Simulation summary

| Compound | Symmetry | Theory | Result | measured |
|---|---|---|---|---|
| Pt2CuAl | P4/mmm | r2SCAN meta-GGA | resistivity at 300 K (a) 12 μΩ cm; resistivity at 300 K (c) 9.1 μΩ cm | - |
| beta-Sn | - | PBEsol + SOC | resistivity at 300 K (a) 9.0 μΩ cm; resistivity at 300 K (c) 14 μΩ cm | resistivity 9.9 μΩ cm (tetragonal, single crystal, in the basal plane, 293 K), resistivity 13.1 μΩ cm (single crystal, along c, 298 K) |
| NdZn3 | Pnma, #62 | r2SCAN meta-GGA | resistivity at 300 K (a) 74 μΩ cm; resistivity at 300 K (b) 80 μΩ cm; resistivity at 300 K (c) 73 μΩ cm | - |
| CoRu3 | P-6m2, #187 | DFT (PBEsol) | resistivity at 300 K (a) 9.4 μΩ cm; resistivity at 300 K (c) 11 μΩ cm | - |
| LaIn2Ge | P4mm, #99 | r2SCAN meta-GGA | resistivity at 300 K (a) 23 μΩ cm; resistivity at 300 K (c) 78 μΩ cm | - |
| BaSn3 | P63/mmc, #194 | PBEsol + SOC | resistivity at 300 K (a) 86 μΩ cm; resistivity at 300 K (c) 16 μΩ cm | resistivity 200 μΩ cm (single crystal, 300 K, four-probe) |
| YTe3 | Cmcm | PBEsol + SOC | resistivity at 300 K (a) 12 μΩ cm; resistivity at 300 K (b) 2000 μΩ cm; resistivity at 300 K (c) 12 μΩ cm | - |
| Zr9O2N4 | P-3c1, #165 | r2SCAN meta-GGA | resistivity at 300 K (a) 75 μΩ cm; resistivity at 300 K (c) 48 μΩ cm | - |
| FeSn2 | I4/mcm | DFT (PBEsol) | resistivity at 300 K (a) 32 μΩ cm; resistivity at 300 K (c) 42 μΩ cm | - |
| Y4ZrN5 | I4/m | r2SCAN meta-GGA | resistivity at 300 K (a) 24 μΩ cm; resistivity at 300 K (c) 22 μΩ cm | - |
| Zr2S | Pnnm, #58 | DFT (PBEsol) | resistivity at 300 K (a) 170 μΩ cm; resistivity at 300 K (b) 140 μΩ cm; resistivity at 300 K (c) 80 μΩ cm | - |
| Zr5CuBi3 | P63/mcm | r2SCAN meta-GGA | resistivity at 300 K (a) 87 μΩ cm; resistivity at 300 K (c) 28 μΩ cm | - |
| Pt2Te3 | R-3m | r2SCAN meta-GGA | resistivity at 300 K (a) 20 μΩ cm; resistivity at 300 K (c) 76 μΩ cm | - |
| Pd5InSe | P4/mmm, #123 | r2SCAN meta-GGA | resistivity at 300 K (a) 36 μΩ cm; resistivity at 300 K (c) 26 μΩ cm | - |
| V3AlC2 | P63/mmc, #194 | r2SCAN meta-GGA | resistivity at 300 K (a) 18 μΩ cm; resistivity at 300 K (c) 57 μΩ cm | - |
| BaNi2Si2 | Cmcm, #63 | r2SCAN meta-GGA | resistivity at 300 K (a) 25 μΩ cm; resistivity at 300 K (b) 28 μΩ cm; resistivity at 300 K (c) 26 μΩ cm | - |
| Li2AgSn2 | I41/amd, #141 | PBEsol + SOC | resistivity at 300 K (a) 15 μΩ cm; resistivity at 300 K (c) 23 μΩ cm | - |
| Sc4SbS2 | Cmcm, #63 | PBEsol + SOC | resistivity at 300 K (a) 54 μΩ cm; resistivity at 300 K (b) 92 μΩ cm; resistivity at 300 K (c) 82 μΩ cm | - |
| MgRhIr2 | Imm2, #44 | PBEsol + SOC | resistivity at 300 K (a) 8.0 μΩ cm; resistivity at 300 K (b) 22 μΩ cm; resistivity at 300 K (c) 15 μΩ cm | - |
| YAgSb2 | P4/nmm, #129 | r2SCAN meta-GGA | resistivity at 300 K (a) 18 μΩ cm; resistivity at 300 K (c) 100 μΩ cm | - |
| YPd2Si2 | I4/mmm, #139 | r2SCAN meta-GGA | resistivity at 300 K (a) 21 μΩ cm; resistivity at 300 K (c) 8.7 μΩ cm | - |
| TiSb2 | I4/mcm, #140 | PBEsol + SOC | resistivity at 300 K (a) 54 μΩ cm; resistivity at 300 K (c) 41 μΩ cm | - |
| LaNi4B | P6/mmm, #191 | r2SCAN meta-GGA | resistivity at 300 K (a) 51 μΩ cm; resistivity at 300 K (c) 13 μΩ cm | - |
| HoPtAl | Pnma, #62 | r2SCAN meta-GGA | resistivity at 300 K (a) 26 μΩ cm; resistivity at 300 K (b) 26 μΩ cm; resistivity at 300 K (c) 51 μΩ cm | - |